At the PBEsol level, tungsten ruthenium silicide (WRuSi) (F-43m, no. 216) shows an atomic volume of 16.0 Å^3/atom.
At the PET-OMAD-S (machine-learned potential) level, infinite-layer CuCaO<sub>2</sub> (at 5 GPa) (remark: without LO-TO splitting) shows a top zone-centre optical mode of 622 cm-1. In experiments on CuCaO2 (infinite-layer, P4/mmm), the highest zone-centre phonon is 573 cm⁻¹ (film, 300 K, infrared reflectivity).
According to r²SCAN+D3(BJ), indium gallium aluminum phosphide (InGaAlP<sub>3</sub>) (P3m1, no. 156) (under uniaxial strain of +1.6% in the [0001] direction) has a hole effective mass m<sub>h</sub>* harmonically averaged over directions of 0.277 mₑ, a strain energy per atom of 2.524 meV atom⁻¹ and a stress along the uniaxial loading direction (positive for tension) of 2.393 GPa.
At the PBEsol level, TiRhAl2 (P-6m2) (on the lattice of TiAgAl2) shows a basal-plane ρλ of 8.796 10⁻¹⁶ Ω m² and an out-of-plane (c-axis) ρλ product of 15.97 10⁻¹⁶ Ω m².
At the r2SCAN level, Hf2WCN2 (P3m1) (remark: without LO-TO splitting) shows a top zone-centre optical mode of 701 cm-1.
At the r2SCAN level, HfTi3N4 (P4/mmm) shows a near-Fermi-level density of states (DOS, window half-width ≈ 0.2 eV) of 0.409 states/eV per atom.
According to PBE+D3, ordered Ga<sub>0.5</sub>Al<sub>0.5</sub>N (P4/mmm, no. 123) ((001) in-plane biaxial strain of +2.4%) has an atomic volume of 9.2 Å^3/atom.
At the rigid-ion Morse (force field) level, cassiterite (SnO<sub>2</sub>) ((001) in-plane biaxial strain of -1.5%) shows an atomic volume of 11.7 Å^3/atom. When unstrained SnO2 (P42/mnm) is measured, the volume is 11.91 Å³/atom (diffraction).
According to PET-MAD-S 1.6 (machine-learned potential), L12 Al<sub>3</sub>Sc has an atomic volume of 17.2 Å^3/atom.
According to vdW-DF-cx, VHf<sub>2</sub>CN<sub>2</sub> (P3m1, no. 156) has a near-Fermi-level density of states (DOS, window half-width ≈ 0.2 eV) of 0.383 states/eV per atom.
At the PBEsol level, omega-Ti (under uniaxial strain of -1% in the [1-100] direction) shows an average transverse strain of 0.266 %.
According to PBEsol+D3(BJ), hexagonal Na3P (P63/mmc) has an atomic volume of 21.5 Å^3/atom. Measurements on it find a volume of 23.32 Å³/atom (165 K, diffraction).
According to PET-OMAD-S (machine-learned potential), HfPd2In (Fm-3m) has a bulk modulus B<sub>0</sub> of 151 GPa.
According to WC, Al<sub>3</sub>PAs<sub>2</sub> (P3m1, no. 156) ((10-10) in-plane biaxial strain of +2%) has a hole effective mass m<sub>h</sub>* harmonically averaged over directions of 0.264 mₑ.
At the PET-OMAD-S (machine-learned potential) level, wurtzite CdS (P63mc) (remark: without LO-TO splitting) shows a top zone-centre optical mode of 294 cm-1. Experimentally, CdS (F-43m) has a highest zone-centre phonon of 246 cm⁻¹ (film, 4.1 nm, 100 K, in situ resonant Raman).
At the PET-OMAD-S (machine-learned potential) level, O3-lithium cobaltate (at 15 GPa) shows a C44 of 97.15 GPa, a Hill-averaged Poisson ratio of 0.259, a longitudinal acoustic velocity (polycrystalline average) of 8.149 km s⁻¹, a polycrystalline transverse sound velocity of 4.647 km s⁻¹ and a Debye temperature derived from elastic moduli of 794.1 K. In experiments on LiCoO2 (R-3m), the longitudinal speed of sound is 6.96 km/s (roughly, at 95% of full density, by pulse-echo ultrasound, on a textured polycrystal) and the transverse speed of sound is 4.09 km/s (roughly, at 95% of full density, by pulse-echo ultrasound, on a textured polycrystal). In experiments on LiCoO2 (R-3m) at ambient pressure, the Poisson's ratio is 0.24 (pulse-echo ultrasound).
At the r2SCAN level, Zr2MoN (P63/mmc) shows a near-Fermi-level density of states (DOS, window half-width ≈ 0.2 eV) of 0.964 states/eV per atom.
According to PBEsol, hcp Y (P6<sub>3</sub>/mmc, no. 194) has a near-Fermi-level density of states (DOS, window half-width ≈ 0.2 eV) of 1.944 states/eV per atom, a direction-averaged Drude plasma frequency of 4.149 eV, an intraband plasma frequency ω<sub>p</sub> (E ∥ ab) of 3.490 eV, a c-axis Drude plasma frequency of 5.222 eV, a product of resistivity and electron mean free path, averaged over directions of 9.838 10⁻¹⁶ Ω m² and a basal-plane ρλ of 13.97 10⁻¹⁶ Ω m².
At the LDA level, chalcopyrite GaLiTe<sub>2</sub> (at 0.5 GPa) shows a CBM effective mass of 0.45 mₑ.
At the PBEsol level, TiIrAl<sub>2</sub> intermetallic (I-4m2, no. 119) shows an atomic volume of 14.5 Å^3/atom.
At the r2SCAN level, tungsten molybdenum boride (WMoB) (P3m1, no. 156) shows a bulk modulus B<sub>0</sub> of 284 GPa.
According to r²SCAN+D3(BJ), wurtzite GaN (P63mc) (-1.5% biaxial strain in the (0001) plane) has a calculated minimum direct band gap of 2.589 eV. As measured, unstrained GaN (hexagonal, P63mc) has a band gap of 3.45 eV.
At the GFN1-xTB (tight binding) level, cubic AlP shows an atomic volume of 21.5 Å^3/atom.
At the PBEsol level, ordered Li<sub>2</sub>Te<sub>0.75</sub>S<sub>0.25</sub> (Pm-3m, no. 221) shows a CBM effective mass of 0.34 mₑ.